Calculated properties

Task: estimate the DFT-LDA result for Nb6PtGa (space group Pm-3).
Answer: atomic volume 16.4 Å³ per atom

Task: estimate the rVV10 result for TiNb₂RuN₄ (space group Pmm2, no. 25).
Answer: atomic volume 11.4 Å³ per atom

Q: What does PET-MAD-S 1.6 (machine-learned potential) give for CPb₃ (space group P3m1, no. 156)?
A: The atomic volume is 27.1 Å³ per atom.

Q: What does DFT (PBEsol) give for Heusler TaNi₂Ga?
A: The atomic volume is 12.9 Å³ per atom.
Measurements on TaNi2Ga (Fm-3m) find a volume of 13.05 Å³/atom (diffraction).

Q: What does DFT (PBEsol) give for HgZn₃S₂Te₂ (space group R3m, no. 160)?
A: The atomic volume is 24.8 Å³ per atom.

Q: What does DFT (PBEsol) give for ZnAu₃ (space group Pm-3m, no. 221)?
A: The atomic volume is 16.3 Å³ per atom.
In the lab, ZnAu3 (Cmce) shows a volume of 16.26 Å³/atom (diffraction).

Q: What does DFT (r2SCAN) give for WAg₂Cu (space group P4/mmm, no. 123)?
A: The atomic volume is 15.3 Å³ per atom.

Q: What does PET-MAD-S 1.6+D3(BJ) (machine-learned potential) give for bixbyite indium oxide (+3% equibiaxial strain in (111))?
A: The atomic volume is 13.4 Å³ per atom.
Experiment gives unstrained In2O3 (Ia-3) a volume of 12.94 Å³/atom (diffraction).

Q: What does N12 give for K₃BrI₂ (space group P-3m1, no. 164)?
A: The atomic volume is 42.1 Å³ per atom.

Q: What does HSE12s give for ScTi2Si2 (space group P4/mbm)?
A: The atomic volume is 16.1 Å³ per atom.

Task: estimate the DFT (PBEsol) result for InAl3Sb2As2 (space group Cm) (-0.8% biaxial strain in the (010) plane).
Answer: atomic volume 26.9 Å³ per atom

Q: What does SevenNet-0 (machine-learned potential) give for Ca₂Zn₃La (space group P4/mmm, no. 123)?
A: The atomic volume is 25.6 Å³ per atom.

Q: What does MACE-MPA-0 (machine-learned potential) give for CdZn3O4 (space group P-4m2) (-1% uniaxial strain along [001])?
A: The atomic volume is 13.4 Å³ per atom.

Q: What does DFT (PBEsol) give for SrAg₅In (space group I-4m2, no. 119)?
A: The atomic volume is 20.2 Å³ per atom.

Task: estimate the SevenNet-l3i5 (machine-learned potential) result for Bi₂Si₂O₇ (space group C2/m, no. 12) (P = 12 GPa).
Answer: atomic volume 12.4 Å³ per atom

Q: What does DFT (PBEsol) give for InHOS (space group P2₁/m, no. 11)?
A: The atomic volume is 15.4 Å³ per atom.